Simulation summary

Crystal & Space group & Case & Theory & Volume [Å³ per atom] & observed \\
\hline
Cu$_2$CdSiSe$_3$Te & Cm & - & MACE-MPA-0 (machine-learned potential) & 24.6 & - \\
V$_{11}$Fe & Immm & - & GGA-PBEsol & 12.6 & - \\
PbSiGe$_2$ & Amm2 & ε_[100] = +1.6%, uniaxial & r²SCAN & 26.3 & - \\
A15 Nb$_3$Ir & - & - & LDA & 16.3 & volume = 16.89 Å³/atom (diffraction) \\
C$_4$H$_3$RuO$_4$P & Cc & - & r2SCAN+rVV10 & 14.1 & - \\
Ba2PtNi3 & R-3m & +1% uniaxial strain along [0001] & HSE & 18.7 & - \\
TiSn$_2$NbS$_8$ & P3m1 & - & rVV10 & 21.7 & - \\
AlGeTaO6 & P42nm & - & OFR2 & 10.0 & - \\
Y$_6$As$_5$S & C2/m & - & GGA-PBEsol & 23.2 & - \\
CaCoF$_5$ & C2/m & (001)-plane biaxial strain: -1% & MACE-MPA-0 (machine-learned potential) & 15.3 & - \\
In5P2AsSb2 & I-4m2 & - & PBEsol+D3 & 29.2 & - \\
Ti$_3$Al & P6$_3$/mmc & (11$\bar{2}$0)-plane biaxial strain: -0.5% & MACE-MPA-0+D3(BJ) (machine-learned potential) & 15.9 & unstrained Ti3Al (P63/mmc): volume = 16.72 Å³/atom (300 K, diffraction) \\
Nb$_3$Ir$_2$ & P4/mmm & - & PET-OMAD-S (machine-learned potential) & 16.1 & - \\
Pb$_4$CdS$_2$Se$_3$ & R3m & - & r²SCAN & 26.9 & - \\
AlB2-type TaB$_2$ & P6/mmm & ε_[0001] = -0.5%, uniaxial & GGA-PBEsol & 9.0 & unstrained TaB2 (P6/mmm): volume = 8.90 Å³/atom (diffraction) \\
Si4Ge3Sn & Amm2 & at 4 GPa & r²SCAN & 21.7 & - \\
WP$_4$ & C2/c & - & SevenNet-0 (machine-learned potential) & 16.3 & - \\
Sc$_4$ZrZn$_5$ & P4/mmm & - & r2SCAN+D3(BJ) & 18.1 & - \\
Sc$_2$Ag$_2$Cu$_2$MgIn & P$\bar{4}$m2 & - & GGA-PBEsol & 17.2 & - \\
Au$_3$BiSe$_4$ & C2/m & - & PET-OMAD-S (machine-learned potential) & 22.3 & - \\
Zn$_3$In$_2$Se$_6$ & R3 & - & GGA-PBEsol & 25.0 & - \\
La$_2$Y$_3$LuO$_9$ & P3m1 & - & GGA-PBEsol & 14.0 & - \\
Au$_{12}$In$_3$Sn & P4/mmm & - & r²SCAN & 18.5 & - \\
Si7C6Ge & R3m & - & LDA & 11.6 & - \\
BScN2 & P-3m1 & - & r2SCAN+rVV10 & 12.0 & - \\
Cr$_2$Al & P$\bar{3}$m1 & parallel spins & OFR2 & 12.0 & - \\
InB$_4$N$_2$As$_3$ & R3m & - & BEEF-vdW & 12.9 & - \\
Nb11Ru & Immm & +3% uniaxial strain along [010] & GFN1-xTB (tight binding) & 18.6 & - \\
Co$_2$PtMn & Pmmm & - & MACE-MPA-0 (machine-learned potential) & 12.8 & - \\
Pb$_3$SnHgSe$_5$ & R3m & - & GGA-PBEsol & 26.8 & - \\
TiNb$_2$Ru$_4$Al & R$\bar{3}$m & - & r2SCAN+D3(BJ)-ATM & 14.7 & - \\
Hf5AlC2 & P-6m2 & - & GGA-PBEsol & 16.8 & - \\